ZnSnSb2 (I-42d): theory against experiment

Lattice constant c: expt.: 12.56 Å (chalcopyrite) | calculated: r2SCAN+D3 12.59 Å; GGA-PBEsol 12.62 Å; PBE0 12.66 Å; r2SCAN+rVV10 12.6 Å; HSEsol 12.54 Å; PBE+D3 12.65 Å; BLYP 13.12 Å; HSE06+D3 12.47 Å; HSE 12.68 Å; r2SCAN+D4 12.62 Å; GGA-PBE 12.84 Å; DFT-LDA 12.5 Å; RPBE 12.98 Å; r²SCAN 12.67 Å
Transverse speed of sound: expt.: 2.302 km/s (polycrystal, 295 K, ultrasonic pulse echo); 2.3 km/s (corrected for porosity, at room temperature, by ultrasonic pulse echo, on a sintered polycrystal of 85% density) | calculated: MACE-MPA-0 (machine-learned potential) 1.708 km/s; GGA-PBEsol 2.035 km/s; PET-OMAD-S (machine-learned potential) 1.887 km/s; PET-MAD-S 1.6 (machine-learned potential) 2.071 km/s; r2SCAN+rVV10 2.18 km/s; WC 2.023 km/s; GGA-PBE 2.036 km/s; GAM 2.047 km/s; DFT-LDA 2.135 km/s
Bulk modulus: expt.: 52.6 GPa (polycrystal, from pulse-echo speeds of sound extrapolated to zero porosity) | calculated: PET-OMAD-S (machine-learned potential) 43.85 GPa; r²SCAN 48 GPa; r2SCAN+rVV10 50 GPa; GGA-PBEsol 47.23 GPa; GGA-PBE 41.54 GPa; MACE-MPA-0 (machine-learned potential) 44.63 GPa; DFT-LDA 50.51 GPa; GAM 32.82 GPa; PET-MAD-S 1.6 (machine-learned potential) 44.53 GPa; WC 48 GPa
Band gap: expt.: 0.4 eV (chalcopyrite) | calculated: PBEsol+D3 0.00 eV; PBE+D3 0.00 eV; mBJ 0.43 eV; GW (G₀W₀@HSE06) 0.63 eV; HSE 0.50 eV; GAM 0.00 eV; revPBE+D3(BJ) 0.00 eV; PBE0 1.04 eV; revPBE 0.00 eV; r2SCAN+D3 0.27 eV; DFT-LDA 0.00 eV; GW (G₀W₀@r2SCAN) 0.49 eV; GGA-PBEsol 0.00 eV; r²SCAN 0.18 eV
Mean speed of sound: expt.: 2.558 km/s (polycrystal, 295 K, Debye average of pulse-echo speeds extrapolated to zero porosity) | calculated: r2SCAN+rVV10 2.43 km/s
Density: expt.: 5.752 g/cm³ (chalcopyrite, X-ray) | calculated: DFT-LDA 5.871 g/cm³; GGA-PBEsol 5.713 g/cm³; GGA-PBE 5.427 g/cm³; r2SCAN+rVV10 5.72 g/cm³; r²SCAN 5.627 g/cm³; HSEsol 5.8 g/cm³; HSE 5.599 g/cm³; HSE06+D3 5.89 g/cm³